PET-OMat-S (machine-learned potential) gives SrSiVSbO8 (space group P3) an incompressibility of 45 GPa.

PET-OMAD-S (machine-learned potential) predicts that Mo3CAs (space group Cmcm) has an incompressibility of 216 GPa.

PBEsol gives Cs5AgAs2 (space group R-3m) an incompressibility of 16 GPa.

PBEsol predicts that CaCo5 (space group P6/mmm) has an incompressibility of 146 GPa.

PBEsol gives VMnIrRh (space group Pmmm) (remark: doubtful) an incompressibility of 264 GPa.

MACE-MPA-0 (machine-learned potential) gives Li5BiO5 (space group C2/m) an incompressibility of 81 GPa.

PBEsol gives Au3Ag4In2 (space group C2/m) an incompressibility of 121 GPa.

SevenNet-l3i5 (machine-learned potential) gives Mg4Ta2O9 (space group P321) an incompressibility of 92 GPa.

r²SCAN predicts that Y4Co4Ga (space group C2/m) has an incompressibility of 87 GPa.

PET-OMat-S (machine-learned potential) gives ZrCu4Zn (space group F-43m) an incompressibility of 126 GPa.

GAM gives Sr3SnS (space group Pm-3m) an incompressibility of 28 GPa.

PET-MAD-S 1.6 (machine-learned potential) gives In2GaSb3 (space group C2/m) (C2/m order) an incompressibility of 52 GPa.

MACE-MPA-0 (machine-learned potential) predicts that GdNiGa4Ge2 (space group R-3m) has an incompressibility of 68 GPa.

LDA predicts that Au2Pt7 (space group P-31m) has an incompressibility of 281 GPa.

PBEsol predicts that Pd7Ag (space group Fm-3m) has an incompressibility of 191 GPa.

r²SCAN predicts that In8Sb2AsP3 (space group Pm) has an incompressibility of 58 GPa.

PBEsol predicts that Hf4NiSb (space group P4/mcc) has an incompressibility of 129 GPa.

SevenNet-l3i5+D3(BJ) (machine-learned potential) gives Hf2TeOH2Br2 (space group Pm) an incompressibility of 47 GPa.

r²SCAN gives In2Zr2Se3S3 (space group Pm) an incompressibility of 26 GPa.

PET-OMat-S (machine-learned potential) predicts that Eu3MgPt4 (space group P4/mmm) has an incompressibility of 80 GPa.

r²SCAN gives Sc2InO (space group R-3m) an incompressibility of 107 GPa.

HSE06 gives Ba2PdS (space group R-3m) an incompressibility of 35 GPa.

r²SCAN gives PuIr3B2 (space group P6/mmm) an incompressibility of 261 GPa.

r²SCAN gives LaRhIn4Si2 (space group P4/mmm) an incompressibility of 83 GPa.

PBEsol+SOC predicts that Ga3Al3P4As2 (space group P3m1) has an incompressibility of 80 GPa.

r²SCAN predicts that Sc3Ir2Hg3 (space group P-62m) has an incompressibility of 112 GPa.

MACE-MPA-0 (machine-learned potential) predicts that Ba2UNiO6 (space group Fm-3m) has an incompressibility of 108 GPa.

SevenNet-l3i5 (machine-learned potential) gives Ca5Pt2Sn (space group I4/mcm) (at the lattice parameters of Sr5Pt2Sn) an incompressibility of 15 GPa.

In the lab, CdTe (F-43m) shows a bulk modulus of 43.7 GPa. optB88-vdW predicts that wurtzite CdTe has an incompressibility of 37 GPa.

GFN1-xTB (tight binding) predicts that Al4GaP5 (space group I-4) has an incompressibility of 64 GPa.

PET-OMat-S (machine-learned potential) gives Y2Cu2Cd (space group Immm) an incompressibility of 70 GPa.

SevenNet-0 (machine-learned potential) predicts that SrNiPdSn (space group P-6m2) has an incompressibility of 48 GPa.